Computed values

Formula	Symmetry	measured	Functional	Volume [Å³/atom]
Pt₂Sn₃	P6₃/mmc	volume = 21.08 Å³/atom (diffraction)	DFT (r2SCAN)	21.6
olivine-type NaHoGeO₄	-	volume = 13.85 Å³/atom (diffraction)	DFT (r2SCAN)	13.7
Sc5CCl8	C2/m	-	DFT (r2SCAN)	21.0
CuIn₂AsS₂	I4̄m2	-	DFT (r2SCAN)	23.5
Ba2Cu2Cd2S5	C2/m	-	DFT (r2SCAN)	23.1
Rb2Li2GeO4	P-1	-	DFT (r2SCAN)	15.0
GeP₂Se₆	R3	-	r2SCAN+rVV10	24.8
Na2PdC2	P-3m1	-	DFT (r2SCAN)	17.9
Ag₂AlBr₅	C2/c	-	r2SCAN+rVV10	30.0
YB₂C	Pbam	-	DFT (r2SCAN)	10.8
ordered Mg₀.₇₅Hg₀.₂₅S	P4̄3m	-	DFT (r2SCAN)	23.4
Ba₃Nb₆Si₄O₂₆	P6̄2m	volume = 14.19 Å³/atom (diffraction)	DFT (r2SCAN)	14.0
PtB₂S₄O₁₆	P1̄	-	r2SCAN+rVV10	12.3
ordered MgTe₀.₅S₀.₅	I4̄2d	-	r2SCAN+rVV10	27.4
Ag6SiF12	R-3	-	DFT (r2SCAN)	14.4
Mg₂SiO₄	Cmc2₁	Mg2SiO4 (Pnma): volume = 10.37 Å³/atom (295 K, diffraction)	DFT (r2SCAN)	8.7
Sr₂SiSe₂S₂	P2₁/m	-	r2SCAN+rVV10	25.6
NaPrTe2	Fd-3m	volume = 33.19 Å³/atom (diffraction)	r2SCAN+rVV10	33.3
BaPr₂NiO₅	Immm	volume = 14.85 Å³/atom (diffraction)	r2SCAN+U	15.2
PrP	Fm-3m	volume = 25.41 Å³/atom (diffraction)	r2SCAN+rVV10	26.2
Ag₃NSeO₃	R3c	-	DFT (r2SCAN)	14.9
CaCu₂Al₂	I4/mmm	-	DFT (r2SCAN)	17.8
Ti₂VO₄	Fdd2	-	r2SCAN+U	10.6
rhombohedral GdOF	-	-	DFT (r2SCAN)	13.8
Sr₄NiRe₂O₁₂	R3̄m	volume = 12.41 Å³/atom (diffraction)	r2SCAN+U	12.4
cubanite (CuFe₂S₃)	Pnma	volume = 18.58 Å³/atom (diffraction)	DFT (r2SCAN)	18.4
RbGd₂CuS₄	Cmcm	volume = 23.69 Å³/atom (153 K, diffraction)	DFT (r2SCAN)	24.0
CaZn₂(PO₄)₂	P1̄	-	DFT (r2SCAN)	12.7
PbO	Aem2	PbO (P4/nmm): volume = 19.64 Å³/atom (diffraction)	r2SCAN+rVV10	18.7
Ba3SnSb2O9	P-3m1	-	DFT (r2SCAN)	14.9
Ba₆SeS₅	C2/m	-	r2SCAN+rVV10	33.2
In₂O₃	Pnma	In2O3 (R-3c): volume = 12.61 Å³/atom (diffraction)	DFT (r2SCAN)	11.9